{"formula": "VOCl", "case": "freestanding sheet", "xc": "rSCAN", "density of states within about 0.2 eV of the Fermi level [states/eV per atom]": 0.352, "spin polarisation near the Fermi level [%]": 100, "largest spin moment on one atom [μB]": 1.814}
{"formula": "tetragonal Sr2CdAlBi4", "sg": "I-4m2", "case": "using the Sr2CdInBi4 cell parameters", "xc": "GGA-PBEsol", "density of states within about 0.2 eV of the Fermi level [states/eV per atom]": 0.272}
{"formula": "Ni", "case": "uniaxial strain ε = +0.8% along [001]", "xc": "GGA-PBEsol", "density of states within about 0.2 eV of the Fermi level [states/eV per atom]": 1.652, "mean Fermi velocity [10⁵ m/s]": 2.846, "spin polarisation near the Fermi level [%]": -79.56, "largest spin moment on one atom [μB]": 0.629, "energy relative to the unstrained cell [meV/atom]": 0.343, "uniaxial stress, positive in tension [GPa]": 1.443, "measured": "unstrained Ni (Fm-3m): ordered moment 0.6 μB (for Ni, reduced to saturation at 0 K)"}
{"formula": "tetragonal CuNi3Zn4", "sg": "I4/mmm", "case": "ε_biax = +1.6% in the (001) plane, all other strains zero", "xc": "r²SCAN", "density of states within about 0.2 eV of the Fermi level [states/eV per atom]": 0.391, "energy relative to the unstrained cell [meV/atom]": 6.309, "mean in-plane stress, positive in tension [GPa]": 4.923}
{"formula": "cubic Cs2TlNiF6", "sg": "Fm-3m", "xc": "GGA-PBEsol", "density of states within about 0.2 eV of the Fermi level [states/eV per atom]": 0.305, "spin polarisation near the Fermi level [%]": 77.07, "largest spin moment on one atom [μB]": 1.030}
{"formula": "Ag5NiSn2", "sg": "Pmm2", "xc": "GGA-PBEsol", "density of states within about 0.2 eV of the Fermi level [states/eV per atom]": 0.333}
{"formula": "tetragonal Sr2TiNbO6", "sg": "P4/mmm", "case": "ε_biax = -3% in the (001) plane, all other strains zero", "xc": "rev-vdW-DF2", "density of states within about 0.2 eV of the Fermi level [states/eV per atom]": 0.183}
{"formula": "cubic NiSi", "sg": "Fm-3m", "xc": "GGA-PBE", "density of states within about 0.2 eV of the Fermi level [states/eV per atom]": 0.590, "mean Fermi velocity [10⁵ m/s]": 7.929, "energy relative to the P213 structure [meV/atom]": 420.7}
{"formula": "B1 GeC", "xc": "DFT-LDA", "density of states within about 0.2 eV of the Fermi level [states/eV per atom]": 0.408, "mean Fermi velocity [10⁵ m/s]": 6.877, "energy relative to the R-3m structure [meV/atom]": 712.2}
{"formula": "hexagonal TaSiC2", "sg": "P6_3mc", "xc": "GGA-PBE", "density of states within about 0.2 eV of the Fermi level [states/eV per atom]": 0.368}
{"formula": "TiMoS2Se2", "sg": "P3m1", "xc": "DFT-LDA", "remark": "doubtful", "density of states within about 0.2 eV of the Fermi level [states/eV per atom]": 0.231}
{"formula": "Fe4Co3Pd", "sg": "Cmmm", "case": "on the lattice of Fe4Co3Ni", "xc": "DFT-LDA", "density of states within about 0.2 eV of the Fermi level [states/eV per atom]": 1.050, "spin polarisation near the Fermi level [%]": -72.10, "largest spin moment on one atom [μB]": 2.705}
{"formula": "orthorhombic ZrTiSi4", "sg": "F222", "case": "uniaxial strain ε = +1.6% along [010]", "xc": "GGA-PBEsol", "density of states within about 0.2 eV of the Fermi level [states/eV per atom]": 0.362}
{"formula": "rhombohedral AgSn", "sg": "R-3m", "case": "using the AgAl cell parameters", "xc": "GGA-PBE", "density of states within about 0.2 eV of the Fermi level [states/eV per atom]": 0.303}
{"formula": "tetragonal Pt2Cu3", "sg": "I4/mmm", "xc": "GGA-PBE", "density of states within about 0.2 eV of the Fermi level [states/eV per atom]": 0.626}
{"formula": "cubic Ce3In", "sg": "Pm-3m", "xc": "GGA-PBE", "density of states within about 0.2 eV of the Fermi level [states/eV per atom]": 2.952, "mean Fermi velocity [10⁵ m/s]": 1.403, "spin polarisation near the Fermi level [%]": 31.74, "largest spin moment on one atom [μB]": 0.563}